Q: What does PBE+D3(BJ) give for tantalum molybdenum sulfide (TaMoS₄) (R3m, #160)?
A: The DOS within ~0.2 eV of E_F is 0.380 states/eV per atom.

Q: What does PET-OMAD-S (machine-learned potential) give for MgCdZn8Se10 (P3m1) (-1.5% biaxial strain in the (10-10) plane)?
A: The energy difference ΔE with respect to the unstrained lattice is 3.407 meV per atom and the mean in-plane stress σ_∥ (positive = tensile) is -1.565 GPa.

Task: estimate the HSE06@PBE result for cesium rubidium bismuth fluoride (Cs₂RbBiF₆) (Fm3̄m, #225) (on the lattice of Cs2RbYF6).
Answer: calculated E_g (direct) 6.305 eV

Q: What does SCAN give for BiFeMoP (P3m1, #156) (+2.25% shear strain between [0001] and [1-100]) (remark: doubtful: it includes the strain energy of another functional's geometry)?
A: The energy difference ΔE with respect to the unstrained lattice is 2.538 meV per atom.

Q: What does DFT-PBE give for α-cristobalite silicon(IV) oxide (P4₁2₁2, #92) (remark: without LO-TO splitting)?
A: The maximum zone-center phonon frequency (no LO-TO splitting) is 1173 1/cm.
When it is measured, the highest zone-centre phonon is 1196 cm⁻¹ (powder, infrared spectroscopy).

Q: What does PBE0 give for BInN₂ (P3m1, #156)?
A: The calculated bandgap energy is 2.69 eV.

Task: estimate the PET-OMat-S+D3(BJ) (machine-learned potential) result for LiCuS (P63/mmc) (+1% biaxial strain in the (0001) plane).
Answer: energy difference ΔE with respect to the unstrained lattice 2.072 meV per atom and mean in-plane stress σ_∥ (positive = tensile) 2.389 GPa

Q: What does TPSS give for CsCl-type CoSi (Pm-3m)?
A: The DOS within ~0.2 eV of E_F is 0.725 states/eV per atom, the spin polarization ratio near the Fermi energy is -61.38 % and the largest atomic spin magnetic moment is 0.668 μ_B.

Q: What does DFT-PBEsol give for intermetallic MnFe₂ (Fmmm, #69) (-1.5% biaxial strain in the (001) plane)?
A: The maximum first-shell Mn–neighbour separation r_max is 2.417 angstrom and the lattice strain Δd/d_0 of the (001) planes is 1.039 %.

Task: estimate the DFT-PBE result for aluminum lead tantalum oxide (AlPb₂TaO₆) (Pmm2, #25).
Answer: formation enthalpy -2.21 eV atom⁻¹

Q: What does DFT-PBE give for Hf2ZrTiO8 (Pmm2) (+2% biaxial strain in the (001) plane, other dimensions held)?
A: The calculated E_g (direct) is 3.349 eV.

Task: estimate the DFT (r2SCAN) result for Ge3Si5 (Cmm2) (remark: without LO-TO splitting).
Answer: maximum zone-center phonon frequency (no LO-TO splitting) 491 1/cm

Task: estimate the DFT-PBEsol result for CdGeH₂O₄ (Pm, #6) (-0.5% biaxial strain in the (001) plane).
Answer: average volume per atom 8.9 Å^3/atom

Task: estimate the hybrid DFT (HSE06) result for B3 magnesium monoxide.
Answer: calculated E_g (direct) 5.222 eV
As measured, MgO (Fm-3m) has a band gap of 7.7 eV (direct, optical).

Task: estimate the DFT (r2SCAN) result for intermetallic Nb₂AgCu₃ (P3m1, #156).
Answer: D_calc 8.973 g/cm³, mean nearest-neighbour (NN) spacing 2.671 angstrom, cell length a 2.757 angstrom, unit-cell parameter c 13.62 angstrom and ⟨d⟩ from the Nb site to its 12 NNs 2.804 angstrom

Task: estimate the PET-OMAD-S (machine-learned potential) result for CCd₂K₄S₂ (P4/mmm, #123) (at 1.5 GPa).
Answer: average volume per atom 24.4 Å^3/atom

Q: What does SevenNet-0 (machine-learned potential) give for intermetallic Ir₂CoAl₃ (C2/m, #12) (-2.4% uniaxial strain along [010])?
A: The energy difference ΔE with respect to the unstrained lattice is 1.893 meV per atom and the longitudinal stress in uniaxial tension (+) or compression (−) is -2.061 GPa.

Task: estimate the PET-OMat-S (machine-learned potential) result for 2H-carborundum.
Answer: softest optical mode frequency at q = 0 (negative if unstable) 256.5 1/cm

Task: estimate the LAK result for MoSe₂Te₂Ti (P6̄m2, #187) (+1.6% biaxial strain in the (0001) plane).
Answer: DOS within ~0.2 eV of E_F 0.303 states/eV per atom

Task: estimate the PET-OMat-S+D3(BJ) (machine-learned potential) result for indium gallium aluminum arsenide (InGa₂Al₃As₆) (Cm, #8) (-0.5% biaxial strain in the (001) plane).
Answer: energy difference ΔE with respect to the unstrained lattice 0.505 meV per atom and mean in-plane stress σ_∥ (positive = tensile) -0.716 GPa

Task: estimate the DFT-PBEsol result for titanium cobalt nickel silicide (TiCo₂NiSi₂) (Pmc2₁, #26) (+3% uniaxial strain along [100], other dimensions held) (remark: doubtful).
Answer: energy difference ΔE with respect to the unstrained lattice 8.725 meV per atom

Task: estimate the DFT-PBEsol result for intermetallic Co₂PtRh (Cmmm, #65).
Answer: calculated bandgap energy 0.00 eV

Task: estimate the PBE+U result for Ge₂Ni₂O₇Rb₂ (P3̄1m, #162).
Answer: formation enthalpy -1.79 eV atom⁻¹

Task: estimate the PET-MAD-S 1.6 (machine-learned potential) result for AlGa₂N₂Sb (I4̄m2, #119) (remark: without LO-TO splitting).
Answer: maximum zone-center phonon frequency (no LO-TO splitting) 695 1/cm

Q: What does DFT-PBEsol give for tantalum tin selenide (Ta₃SnSe₆) (P6₃/mcm, #193) (on the lattice of Ta3SnS6)?
A: The mean nearest-neighbour (NN) spacing is 2.561 angstrom and the ⟨d⟩ from the Se site to its 3 NNs is 2.554 angstrom.

Q: What does DFT-PBEsol give for Mg4Ni3 (C2/m) (-3% biaxial strain in the (001) plane)?
A: The average volume per atom is 15.5 Å^3/atom.

Q: What does DFT-PBE give for Sn3SSeTe (I4mm)?
A: The formation enthalpy is -0.35 eV atom⁻¹.

Task: estimate the DFT-PBE result for hafnium titanium niobium nitride (Hf₂TiNbN₄) (Pmn2₁, #31) (-1% biaxial strain in the (001) plane).
Answer: DOS within ~0.4 eV of E_F 0.353 states/eV per atom, energy difference ΔE with respect to the unstrained lattice 4.356 meV per atom and mean in-plane stress σ_∥ (positive = tensile) -6.228 GPa

Task: estimate the HSE06@PBE result for W3MoS2Se6 (Pm) (+3% uniaxial strain along [010]).
Answer: calculated E_g (direct) 1.650 eV

Task: estimate the PET-MAD-S 1.6 (machine-learned potential) result for wurtzite lithium fluoride.
Answer: softest optical mode frequency at q = 0 (negative if unstable) 152.4 1/cm

Task: estimate the DFT-PBE result for an atomically thin sheet of BrGe₂P (-2.4% biaxial strain in its plane).
Answer: ionisation energy 5.35 eV

Q: What does DFT-PBE give for an atomically thin sheet of BiSbTe₃?
A: The EA is 4.45 eV.